DFT results

formula, symmetry, system, functional, remark, result, observed
UPS, P4/nmm, "(100) surface, film thickness 9.3 Å", PBEsol+D4, -, net magnetization 0.73 Bohr magnetons per atom, -
NbCoTe2, Cmce, -, PBEsol, -, calculated energy band gap 0.00 eV, -
CrPt₆In, P4/mmm, "Mn(Cr) defect, 1 of 4 replaced", r2SCAN, -, a-axis lattice constant 3.958 Å; c 7.920 Å; average distance from the impurity site to the 12 nearest atoms 2.772 Å; atomic volume change ΔΩ/Ω0 0.101 %, -
KTaO₃ (potassium metatantalate), Pm3̄m, -, r2SCAN, -, arithmetic mean of the Voigt and Reuss shear moduli 134.9 GPa; modulus of elasticity (Hill average) 333.3 GPa; second-order elastic constant C11 462.5 GPa; second-order elastic constant C12 83.84 GPa; second-order elastic constant C44 107.2 GPa; ν_VRH 0.235, "shear modulus 124 GPa, Young's modulus 316 GPa, C11 393.6 GPa, C12 102.7 GPa (cubic perovskite, single crystal, Brillouin scattering), C44 99 GPa (cubic perovskite, single crystal, Brillouin scattering), Poisson's ratio 0.27"
Ta4Nb5, P-3m1, "Mn substituting for Ta (next to 8 Nb), 1 in 16", PBEsol, -, substitutional energy 0.20 eV, -
SrMg₂Rh₂, I4/mmm, -, HSE12s, -, electronic DOS in a window of about ±0.4 eV centered on the Fermi energy 0.308 states/eV per atom; arithmetic mean of the Voigt and Reuss shear moduli 28.43 GPa; modulus of elasticity (Hill average) 75.06 GPa; second-order elastic constant C11 106.7 GPa; second-order elastic constant C12 33.32 GPa; second-order elastic constant C13 60.61 GPa, -
RhAsS, P213, -, PET-OMat-S (machine-learned potential), -, mean atomic volume 16.5 Å³/atom, -
Sr₂N₂F, C2/c, -, optB88-vdW, -, electronic DOS in a window of about ±0.2 eV centered on the Fermi energy 0.334 states/eV per atom, -
PdAu₉Ag₂, P4/mmm, -, LDA, -, electronic DOS in a window of about ±0.4 eV centered on the Fermi energy 0.299 states/eV per atom, -
YInV₂O₈, I4̄m2, -, PBEsol, -, calculated max. energy gap near EF 2.551 eV; calculated occupied-unoccupied gap 2.551 eV, -
NbW, Cmmm, "(010) surface, film thickness 4.5 Å", WC, -, electronic DOS in a window of about ±0.2 eV centered on the Fermi energy 1.231 states/eV per atom, -
ScAs₃S₆, P2₁/m, "Sb(As) defect (site 3 of 3), 1 of 12 replaced", optB88-vdW, doubtful: it includes the strain energy of another functional's geometry, substitutional energy -0.30 eV, -
KIrS₂, R3̄m, "(112̄0) surface, film thickness 7.4 Å", r2SCAN, -, calculated energy band gap 0.69 eV, -
Y4CS3, I4/mmm, "(100) surface, 10.8 Å film", PBEsol, -, work function φ 2.50 eV, -
Mn₃Ga₂Al, Cmmm, "(100) surface, film thickness 3.8 Å", HISS, -, calculated energy band gap 0.00 eV, -
MgCu₂Zn₁₀, P1̄, "neutral V(Zn) defect (14-fold site), 26 atoms per supercell", OFR2, -, electronic DOS in a window of about ±0.4 eV centered on the Fermi energy 0.284 states/eV per atom, -
Y₄Sc₃, I4/mmm, "(100) surface, film thickness 8.5 Å", HSE06, -, calculated energy band gap 0.00 eV, -
Pd₂Te₂SeS, -, "Br(Se) defect in a sheet, 1 of 4 replaced", vdW-DF-cx, doubtful: it includes the strain energy of another functional's geometry, substitutional energy -0.01 eV, -
BaZnSn₂, C2/c, "Cu(Zn) defect, 1 of 8 replaced", r2SCAN+D3(BJ), -, electronic DOS in a window of about ±0.4 eV centered on the Fermi energy 0.279 states/eV per atom, -
La₃MnGaS₇, P6₃, -, r2SCAN, not the ground state, a-axis lattice constant 10.24 Å; c 6.121 Å, "a = 10.22, c = 6.07 Å"
K₂PbSn₂Se₄, C2/m, "Sb(Sn) defect, 1 of 12 replaced", r2SCAN+rVV10, -, calculated max. energy gap near EF 0.556 eV; calculated occupied-unoccupied gap 0.000 eV, -
Sr₃Al₂O₆ (tristrontium aluminate), I4/mmm, "S(O) defect (next to 2 Al), 1 of 24 replaced", r2SCAN, -, substitutional energy 4.70 eV, -
TaPtSSe₃, P3m1, -, rev-vdW-DF2, -, electronic DOS in a window of about ±0.4 eV centered on the Fermi energy 0.338 states/eV per atom, -
PtPd3P, C2/m, -, LAK, -, electronic DOS in a window of about ±0.4 eV centered on the Fermi energy 0.430 states/eV per atom, -